Calculated properties

At the the RPA on formation and cohesion (on PBEsol's orbitals) level, CsSrCl3 in Cmcm shows a formation energy by the RPA of -2.60 eV per atom and a cohesive energy by the RPA of 3.66 eV per atom. According to optB86b-vdW, LiAuI4 in P21/c has a net magnetic moment of 0.00 μB/atom. According to r2SCAN meta-GGA, Pd2AgSn in Fm-3m has a shear modulus of 26 GPa and a Young's modulus of 74 GPa. At the r2SCAN+rVV10 level, Mg2ZnP2 in P2/m shows a net magnetic moment of 0.00 μB/atom. According to r2SCAN meta-GGA, CrSe2 in Pnnm has a density of 5.92 g/cm³, an energy above competing phases of 40 meV/atom, a cohesive energy of 3.50 eV/atom and a states at Fermi level of 0.13 per eV per atom. At the r2SCAN+U level, LiVO(PO4) in P1 shows a volume of 10.6 Å³/atom. According to HSE06 hybrid DFT, LaB3O6 in C2 has a volume of 11.3 Å³/atom. As measured, LaB3O6 (C2/c) has a volume of 10.53 Å³/atom (diffraction). At the r2SCAN+rVV10 level, Ag2TiBr6 in R-3 shows a density of 5.13 g/cm³, an energy above competing phases of 25 meV/atom and a cohesive energy of 3.13 eV/atom. At the r2SCAN meta-GGA level, Sr4Pt5Ge3 in R3 shows a density of 8.66 g/cm³, an energy above competing phases of 108 meV/atom, a cohesive energy of 4.81 eV/atom and a states at Fermi level of 0.50 per eV per atom. At the r2SCAN meta-GGA level, pyrochlore Mn2Sc2O7 shows a largest atomic moment of 2.53 μB, a magnetisation of 0.64 T and a lead of parallel spins over the best other order of 2 meV per magnetic atom. At the r2SCAN meta-GGA level, ZrMoSi in Pnma shows a bulk modulus of 187 GPa. According to HSE06 hybrid DFT, Li3AgC4 in C2/m has a calculated band gap of 3.53 eV. According to r2SCAN meta-GGA, SmMn6Ge6 in P6/mmm has a volume of 14.8 Å³/atom. According to r2SCAN meta-GGA, KMgNbOF5 in P4mm has a density of 3.29 g/cm³, an energy above competing phases of 152 meV/atom and a cohesive energy of 5.05 eV/atom. At the optB86b-vdW level, LuOCl in R-3m shows a density of 6.85 g/cm³ and an energy above competing phases of -101 meV/atom. According to r2SCAN meta-GGA, Lu2ZrS4 in Cmmm has a bulk modulus of 79 GPa. At the r2SCAN meta-GGA level, NaLaSe2 in I41/amd shows a volume of 28.5 Å³/atom. At the r2SCAN meta-GGA level, La2CuAs2 in P63/mmc shows a density of 6.65 g/cm³, an energy above competing phases of 87 meV/atom, a cohesive energy of 4.88 eV/atom and a states at Fermi level of 0.41 per eV per atom. According to HSE06 hybrid DFT, Ba2ThHfO6 in C2/m has a calculated band gap of 5.60 eV. At the DFT (PBE) level, ZnSO4 in P3121 shows a net magnetic moment of 0.00 μB/atom. At the HSE06 hybrid DFT level, Rb3AgO in Pm-3m shows a calculated band gap of 1.00 eV. At the r2SCAN meta-GGA level, CsBaInTe3 in Cmcm shows a formation energy of -1.29 eV/atom. According to r2SCAN+rVV10, Pb2(C2O4)Cl2 in C2/m has a volume of 16.1 Å³/atom. According to r2SCAN+U, quadruple perovskite CaCu3Fe4O12 in Im-3 has a shear modulus of 95.7 GPa and a Young's modulus of 248 GPa.